{"compound": "As1 La1 Ni1 O1", "space_group": "P4/nmm", "system": "under an applied pressure of 4 GPa", "method": "PET-OMat-S (machine-learned potential)", "atomic volume [Å³/atom]": 16.9}
{"compound": "tetragonal CaTiO3", "space_group": "I4/mcm", "system": "uniaxially strained by +0.75% along [100]", "measured": "unstrained CaTiO3 (I4/mcm): volume = 11.76 Å³/atom (298 K, diffraction)", "method": "rigid-ion Morse (force field)", "atomic volume [Å³/atom]": 11.3}
{"compound": "Al4 In2 N3 Sb3", "space_group": "P3m1", "system": "under an applied pressure of 4 GPa", "method": "r²SCAN+rVV10", "atomic volume [Å³/atom]": 17.7}
{"compound": "Mo1 N3 W2", "space_group": "I4/mmm", "system": "under an applied pressure of 2 GPa", "method": "CHGNet 0.3.0 (machine-learned potential)", "atomic volume [Å³/atom]": 10.5}
{"compound": "marcasite-type OsP2", "system": "uniaxially strained by +1.6% along [010]", "measured": "unstrained OsP2 (Pnnm): volume = 14.64 Å³/atom (diffraction)", "method": "GGA-PBEsol", "atomic volume [Å³/atom]": 14.7}
{"compound": "Al2 Ga1 In1 N4", "space_group": "P-42m", "method": "SevenNet-l3i5+D3(BJ) (machine-learned potential)", "atomic volume [Å³/atom]": 11.8}
{"compound": "L10 NiFe", "space_group": "P4/mmm", "system": "+3% biaxial strain in the (110) plane", "measured": "unstrained NiFe (P4/mmm): volume = 11.49 Å³/atom (diffraction)", "method": "PET-OMat-S (machine-learned potential)", "atomic volume [Å³/atom]": 11.4}
{"compound": "C1 Ge4 Hf2 Si3", "space_group": "R3m", "method": "GGA-PBE", "atomic volume [Å³/atom]": 18.1}
{"compound": "rock-salt VO", "measured": "volume = 8.74 Å³/atom (diffraction)", "method": "r²SCAN", "atomic volume [Å³/atom]": 9.1}
{"compound": "Ge1 Si3", "space_group": "P3m1", "method": "PET-MAD-S 1.6 (machine-learned potential)", "atomic volume [Å³/atom]": 20.8}
{"compound": "Ba1 Hf2 O6 Sn1", "space_group": "P4/mmm", "method": "r²SCAN", "atomic volume [Å³/atom]": 14.1}
{"compound": "RbNaLi2Cl6", "space_group": "Pmm2", "system": "at 1.5 GPa", "method": "PBE+D3", "remark": "doubtful: it relaxed to a cell whose proportions differ from the given one's by over 8%", "atomic volume [Å³/atom]": 22.0}
{"compound": "Cl1 Tl1", "space_group": "Cmcm", "measured": "Cl1 Tl1 (Pm-3m): volume = 29.68 Å³/atom (diffraction)", "method": "PET-MAD-S 1.6 (machine-learned potential)", "atomic volume [Å³/atom]": 30.8}
{"compound": "rock-salt InN", "space_group": "Fm-3m", "system": "under an applied pressure of 12 GPa", "measured": "InN (P63mc) at ambient pressure: volume = 15.39 Å³/atom (diffraction)", "method": "GGA-PBE", "atomic volume [Å³/atom]": 12.4}
{"compound": "Ir4 Li2 Sc1 Ta1", "space_group": "R-3m", "method": "GGA-PBE", "atomic volume [Å³/atom]": 14.8}
{"compound": "DyPdBi", "space_group": "F-43m", "method": "GGA-PBE", "remark": "not the ground state", "atomic volume [Å³/atom]": 25.9}
{"compound": "Cr1 Se4 Ta1", "space_group": "P-6m2", "method": "rev-vdW-DF2", "remark": "doubtful", "atomic volume [Å³/atom]": 20.5}
{"compound": "Ba1 O6 Sr1 Ti2", "space_group": "Amm2", "method": "MACE-MPA-0 (machine-learned potential)", "atomic volume [Å³/atom]": 12.9}
{"compound": "Ge2 O6 Sn1 Zr1", "space_group": "I4mm", "method": "GGA-PBEsol", "atomic volume [Å³/atom]": 13.5}
{"compound": "In5 N6 Sc1", "space_group": "P31m", "method": "DFT-LDA", "atomic volume [Å³/atom]": 14.9}
{"compound": "S", "space_group": "Pmma", "measured": "S (Fddd): volume = 25.78 Å³/atom (diffraction)", "method": "GGA-PBEsol", "atomic volume [Å³/atom]": 18.4}
{"compound": "F4 Mn1 Ni1", "space_group": "Cmmm", "system": "biaxial ε∥ = -1%, (001) plane", "method": "GGA-PBEsol", "atomic volume [Å³/atom]": 11.6}
{"compound": "Ag2 Ni1 Pd1", "space_group": "Pmmm", "system": "biaxial ε∥ = -0.8%, (010) plane", "method": "EAM (force field)", "atomic volume [Å³/atom]": 15.1}
{"compound": "O6 Pb2 Sn1 Zr1", "space_group": "Fm-3m", "method": "GGA-PBE", "atomic volume [Å³/atom]": 14.3}